{"compound": "lithium hydroxide", "space_group": "P4/nmm", "system": "-1.6% uniaxial strain along [110]", "method": "r2SCAN+D3(BJ)", "lowest optical phonon at the zone centre (negative if imaginary) [cm⁻¹]": 290.8, "mean electronic relative permittivity": 2.249, "long-wavelength refractive index (mean over directions)": 1.500, "experiment": "unstrained LiOH (P4/nmm): refractive index = 1.464 (at 589 nm)"}
{"compound": "In₂YAlN₄", "space_group": "I-4", "method": "MACE-MPA-0 (machine-learned potential)", "lowest optical phonon at the zone centre (negative if imaginary) [cm⁻¹]": 130.3}
{"compound": "Ca₂ZnN₂", "space_group": "I4/mmm", "system": "+1.6% biaxial strain in the (001) plane", "method": "DFT (PBEsol)", "lowest optical phonon at the zone centre (negative if imaginary) [cm⁻¹]": 152.8}
{"compound": "Cu4WO4", "space_group": "I4/mmm", "method": "MACE-MPA-0 (machine-learned potential)", "lowest optical phonon at the zone centre (negative if imaginary) [cm⁻¹]": 86.06}
{"compound": "zinc telluride", "space_group": "F-43m", "system": "+1.6% biaxial strain in the (001) plane", "method": "DFT (PBEsol)", "lowest optical phonon at the zone centre (negative if imaginary) [cm⁻¹]": 176.0}
{"compound": "InBAlN₃", "space_group": "P3m1", "method": "PET-OMat-S (machine-learned potential)", "lowest optical phonon at the zone centre (negative if imaginary) [cm⁻¹]": 14.94}
{"compound": "MgCd2Zn5S8", "space_group": "P3m1", "method": "SevenNet-0 (machine-learned potential)", "lowest optical phonon at the zone centre (negative if imaginary) [cm⁻¹]": 25.01}
{"compound": "TiTaHfAl₉", "space_group": "Fmm2", "method": "PET-OMat-S (machine-learned potential)", "lowest optical phonon at the zone centre (negative if imaginary) [cm⁻¹]": 89.34}
{"compound": "SnSiO₄", "space_group": "Cmmm", "system": "on the lattice of TiSiO4", "method": "DFT-LDA", "lowest optical phonon at the zone centre (negative if imaginary) [cm⁻¹]": -57.93, "mean electronic relative permittivity": 3.709, "long-wavelength refractive index (mean over directions)": 1.926}
{"compound": "wurtzite mercury sulfide", "space_group": "P6₃mc", "system": "on the lattice of CdS", "method": "Stillinger-Weber (force field)", "lowest optical phonon at the zone centre (negative if imaginary) [cm⁻¹]": 54.79}
{"compound": "Si₂GeSn", "space_group": "P3m1", "method": "r2SCAN meta-GGA", "lowest optical phonon at the zone centre (negative if imaginary) [cm⁻¹]": 61.16}
{"compound": "CuGaAsCl", "space_group": "I2₁2₁2₁", "method": "PET-OMAD-S (machine-learned potential)", "lowest optical phonon at the zone centre (negative if imaginary) [cm⁻¹]": 38.71}